DFT results

Compound	Symmetry	System	Functional	Result	observed
Ti3Pt	Pm-3n	-	PBEsol	cell volume per atom 15.5 A^3/atom	volume = 15.91 Å³/atom (diffraction)
PdAuIn2	P-3m1	+1.5% biaxial strain in the (0001) plane	PBEsol+DMFT	max. long-lived d moment (PM state) 0.000 Bohr magnetons; largest instantaneous d-shell magnetic moment 0.679 Bohr magnetons; quasiparticle mass renormalisation 1.004	-
In2Na2OSe3	C2	at the lattice parameters of Na2Ga2OSe3	r²SCAN	theoretical band gap 1.86 eV	-
tetragonal germanium monophosphide	-	-	r²SCAN	electronic density of states near the Fermi level (within about 0.2 eV) 0.192 states/eV per atom; average electron speed at the Fermi level 15.61 10⁵ m/s; polycrystalline shear modulus in the Voigt-Reuss-Hill approximation 58.56 GPa; Young's modulus (Voigt–Reuss–Hill average) 143.1 GPa; elastic constant C11 243.1 GPa; elastic constant C12 36.89 GPa	-